DFT results

Compound	Space group	Theory	V/N [A^3/atom]	lab value
Magnéli phase V5O9	P-1	rev-vdW-DF2	10.0	volume 10.09 Å³/atom (diffraction)
bcc V	-	HSE	13.3	volume 13.78 Å³/atom (diffraction)
In(OH)₃	R-3	LDA	8.5	-
body-centered orthorhombic BeH₂	-	r2SCAN+D4	7.6	volume 8.09 Å³/atom (diffraction)
Nb	Im-3m	vdW-DF3-opt2	17.8	volume 18.56 Å³/atom (diffraction)
Y2Fe14B	P42/mnm	RPBE	13.8	volume 13.54 Å³/atom (diffraction)
cubic Na₂MoO₄	-	r²SCAN	13.3	volume 13.50 Å³/atom (298 K, diffraction)
SmCrO3	Pnma	r2SCANh	11.2	SmCrO3 (Pm-3m): volume 11.50 Å³/atom (diffraction)
Heusler Pd₂TiSn	Fm-3m	HSE	16.4	-
Be2SiO4	R-3	PBEsol, at 300 K with vibrations, on the crystal relaxed again in that	8.9	volume 8.82 Å³/atom (diffraction)
Pd(IO₃)₂	Pbca	HSE	16.3	volume 14.76 Å³/atom (293 K, diffraction)
orthorhombic As₂O₅	-	HSE	12.2	volume 12.07 Å³/atom (diffraction)